Relaxed structures from a DFT study of La on Bi's site in SrBi2Ta2O9 (Cmc21)

They can include metastable forms and reference structures, such as a clean host or a free molecule. Learned potentials proposed many of the starting structures, and made any amorphous part.

A periodic cell (Bi15LaO72Sr8Ta16), relaxed in DD-RSH-CAM:
112
Lattice="0 0 -11.1166 0 11.1055 -5.5583 12.5713 -2.7764 0" pbc="T T T"
O 10.511 8.36 -15.504
O 1.703 8.386 -15.433
O 6.24 8.467 -15.118
O 8.68 4.537 -14.156
O 3.901 7.29 -14.154
O 0.003 6.717 -14.113
Ta 10.508 4.177 -14.023
Sr 12.561 6.943 -14.004
Ta 2.071 6.954 -14.02
Bi 5.03 3.993 -13.441
Bi 7.556 6.729 -13.386
Bi 5.051 9.523 -13.411
O 1.639 2.736 -12.662
O 10.513 2.735 -12.724
O 2.064 5.502 -12.736
O 10.892 5.519 -12.667
O 1.684 8.287 -12.659
O 10.542 8.291 -12.727
O 6.207 2.621 -12.381
O 6.332 5.379 -12.333
O 6.244 8.153 -12.34
O 3.856 3.696 -11.404
O 8.685 6.602 -11.382
O 3.894 9.344 -11.367
O 8.665 1.03 -11.345
O -0.001 4.403 -11.324
O 0.007 9.947 -11.326
Sr 12.56 -1.396 -11.239
Ta 10.496 1.38 -11.24
Ta 2.041 4.156 -11.246
Sr 0.001 6.934 -11.236
Ta 10.509 6.935 -11.24
Ta 2.068 9.71 -11.242
La 4.853 1.45 -10.774
Bi 7.529 -1.209 -10.589
Bi 7.509 4.304 -10.592
Bi 5.045 7.147 -10.649
O 2.176 0.11 -10.009
O 2.085 5.601 -9.957
O 10.892 0.03 -9.889
O 1.667 2.821 -9.882
O 10.517 2.817 -9.939
O 10.902 5.583 -9.89
O 1.684 8.367 -9.883
O 10.512 8.366 -9.941
O 6.338 5.736 -9.562
O 6.238 8.511 -9.573
O 6.309 0.083 -9.489
O 6.27 2.96 -9.495
O 8.684 -1.053 -8.6
O 0.016 1.134 -8.586
O 3.873 1.788 -8.569
O 8.695 4.556 -8.583
O 0.016 6.716 -8.554
O 3.9 7.331 -8.591
Ta 10.517 -1.378 -8.467
Sr 12.566 1.415 -8.454
Ta 10.519 4.186 -8.462
Ta 2.071 6.955 -8.467
Sr 0.007 9.74 -8.459
Ta 2.054 1.41 -8.448
Bi 7.488 1.194 -7.894
Bi 5.051 3.937 -7.913
Bi 7.545 6.73 -7.865
Bi 5.028 9.486 -7.877
O 2.059 -0.061 -7.195
O 10.525 2.743 -7.166
O 2.063 5.506 -7.178
O 10.523 8.285 -7.165
O 10.905 -0.036 -7.116
O 1.656 2.741 -7.098
O 10.922 5.527 -7.107
O 1.702 8.299 -7.099
O 6.324 -0.169 -6.754
O 6.2 2.57 -6.77
O 6.362 5.353 -6.798
O 6.229 8.146 -6.79
O 8.682 1.011 -5.82
O 12.567 1.62 -5.763
O 3.882 3.772 -5.786
O 8.687 6.559 -5.812
O 3.917 9.424 -5.815
Sr 12.561 -1.4 -5.665
Ta 10.504 1.379 -5.689
Ta 2.069 4.159 -5.685
Sr 0.01 6.924 -5.673
Ta 10.511 6.929 -5.684
Ta 2.067 9.715 -5.684
O 0.023 9.968 -5.745
Bi 7.552 -1.167 -5.068
Bi 5.027 1.592 -5.088
Bi 7.543 4.358 -5.088
Bi 5.044 7.111 -5.07
O 2.067 0.055 -4.402
O 10.509 2.809 -4.383
O 2.054 5.606 -4.398
O 10.881 0.024 -4.331
O 1.676 2.813 -4.323
O 10.9 5.577 -4.335
O 6.348 0.189 -3.989
O 6.22 2.96 -4.012
O 6.336 5.711 -4.017
O 12.562 -1.621 -2.998
O 8.669 -1.028 -3.016
O 3.887 1.774 -2.958
Ta 10.501 -1.372 -2.901
Ta 2.053 1.415 -2.912
Sr 12.559 1.409 -2.909
Bi 7.512 1.208 -2.281
O 2.064 -0.039 -1.625
O 10.884 -0.027 -1.547
O 6.262 -0.124 -1.185

A periodic cell (Bi15LaO72Sr8Ta16, charge +1, net moment 1 μB), relaxed in DD-RSH-CAM with forces of up to 0.14 eV/Å left:
112
Lattice="0 0 -11.1166 0 11.1055 -5.5583 12.5713 -2.7764 0" pbc="T T T"
O 10.495 8.372 -15.497
O 1.719 8.407 -15.428
O 6.226 8.458 -15.118
O 8.673 4.508 -14.17
O 0.007 6.72 -14.138
O 3.906 7.294 -14.145
Ta 10.513 4.176 -14.034
Sr 12.544 6.941 -14.012
Ta 2.071 6.962 -14.018
Bi 5.008 3.949 -13.41
Bi 7.532 6.736 -13.402
Bi 5.029 9.5 -13.407
O 2.062 5.504 -12.751
O 10.52 2.745 -12.725
O 10.885 5.526 -12.68
O 1.686 8.293 -12.666
O 10.547 8.306 -12.724
O 6.193 2.598 -12.325
O 6.337 5.36 -12.338
O 6.231 8.132 -12.343
O 8.666 1.04 -11.354
O 3.85 3.679 -11.407
O 8.676 6.58 -11.38
O 3.893 9.338 -11.364
Sr 12.558 -1.383 -11.253
O 0.001 4.411 -11.325
O 0.011 9.954 -11.339
Ta 10.498 1.391 -11.243
Ta 2.037 4.166 -11.247
Sr 12.567 4.169 -11.242
Ta 10.505 6.938 -11.247
Ta 2.062 9.723 -11.248
La 4.772 1.404 -10.767
Bi 7.479 -1.225 -10.618
Bi 7.499 4.364 -10.619
Bi 5.007 7.149 -10.647
O 2.288 0.158 -10.028
O 2.092 5.62 -9.971
O 10.89 0.031 -9.894
O 1.661 2.836 -9.891
O 10.521 2.819 -9.934
O 10.898 5.591 -9.9
O 1.68 8.386 -9.891
O 10.517 8.365 -9.941
O 6.327 5.758 -9.587
O 6.235 8.488 -9.571
O 6.287 0.088 -9.494
O 6.208 3.011 -9.469
O 8.677 -1.023 -8.553
O 0.037 1.123 -8.608
O 8.696 4.573 -8.587
O 0.012 6.746 -8.575
O 3.894 7.356 -8.59
Ta 10.504 -1.369 -8.474
Sr 12.554 1.441 -8.483
O 3.868 1.896 -8.53
Ta 10.515 4.201 -8.468
Ta 2.054 6.982 -8.476
Sr 0.002 9.76 -8.465
Ta 2.029 1.425 -8.449
Bi 7.533 1.097 -7.876
Bi 7.517 6.716 -7.877
Bi 4.996 9.464 -7.867
Bi 5.084 3.82 -7.816
O 2.081 -0.049 -7.209
O 10.549 2.757 -7.162
O 2.015 5.531 -7.201
O 10.567 8.304 -7.158
O 10.936 -0.019 -7.129
O 1.625 2.752 -7.107
O 10.928 5.549 -7.11
O 1.699 8.322 -7.101
O 6.325 5.319 -6.82
O 6.217 8.138 -6.779
O 6.33 -0.212 -6.735
O 6.239 2.497 -6.723
O 3.903 3.847 -5.997
O 8.693 0.997 -5.84
O 8.68 6.578 -5.818
O 3.921 9.431 -5.832
Sr 12.558 -1.401 -5.664
Ta 10.499 1.38 -5.7
Ta 2.021 4.19 -5.712
O 0.032 4.406 -5.744
Ta 10.494 6.938 -5.688
Sr 0.005 6.951 -5.682
Ta 2.065 9.73 -5.68
O 0.044 9.987 -5.701
Bi 5.014 7.098 -5.057
Bi 7.567 -1.236 -5.048
Bi 5.076 1.484 -5.047
Bi 7.543 4.322 -5.036
O 2.077 0.068 -4.411
O 10.512 2.805 -4.391
O 2.098 5.621 -4.423
O 10.889 0.032 -4.344
O 1.774 2.835 -4.345
O 10.888 5.583 -4.344
O 6.369 0.151 -3.989
O 6.22 2.927 -3.994
O 6.327 5.705 -4.019
O 8.676 -1.046 -3.017
O 0.009 1.19 -3.029
Ta 10.512 -1.364 -2.906
Ta 2.07 1.418 -2.91
Sr 12.568 1.407 -2.91
O 3.917 1.733 -2.9
Bi 7.516 1.205 -2.226
O 2.053 -0.029 -1.628
O 10.885 -0.012 -1.556
O 1.646 2.747 -1.561
O 6.253 -0.142 -1.161
